According to r2SCAN+rVV10, Mg5TeO6(TeO3)2 (space group P1) has a formation energy of -2.13 eV per atom.

At the r2SCAN+rVV10 level, cubic Li₆PdI₈ (space group Fm-3m) shows a formation energy of -1.12 eV per atom.

At the PBE level, monoclinic Cu₂GeSe₃ (space group C2) shows a formation energy of -0.19 eV per atom. In experiments on Cu2GeSe3 (Cc), the formation enthalpy is -173.9 kJ/mol (powder, 298 K, EMF with a solid Cu+ electrolyte).

According to r²SCAN, YPd3B2 (space group P6/mmm) has a formation energy of -0.40 eV per atom.

At the r²SCAN level, rhombohedral Li₂Pt₂Al₃Sn (space group R3m) shows a formation energy of -0.73 eV per atom.

According to r2SCAN+U, monoclinic ScW₂O₆ (space group Pc) has a formation energy of -2.59 eV per atom.

According to r²SCAN, orthorhombic Re₂FeCoB₂ (space group Pmc2₁) (spin-restricted) has a formation energy of -0.17 eV per atom.

According to r2SCAN+U+rVV10, trigonal TiV₂I₆ (space group P-3m1) has a formation energy of -0.85 eV per atom.